DFT results

NiWO4 in P2/c, #13 (-1.2% uniaxial strain along [001]) was studied in mBJ, where its maximum site-projected spin moment equals 1.797 μ_B. Experiment gives NiWO4 (P2/c) an ordered moment of 2.25 μB (for Ni, by neutron diffraction, on a single crystal).
Within DFT-r2SCAN, a 2D sheet of AgCrP2Se6 (+3.6% uniaxial strain in its plane, at right angles to a shortest lattice vector) is found to have a maximum site-projected spin moment of 2.990 μ_B.
Within DFT-PBE, NiSnNb2O8 in C2/m, #12 (-1% biaxial strain in the (001) plane) is found to have a maximum site-projected spin moment of 1.575 μ_B, an energy difference ΔE with respect to the unstrained lattice of 1.763 meV per atom and a mean in-plane stress (negative in compression) of -1.748 GPa.
K2Sb2Co2O7 in C2/m, #12 was studied in PBE+U, where its maximum site-projected spin moment equals 2.940 μ_B.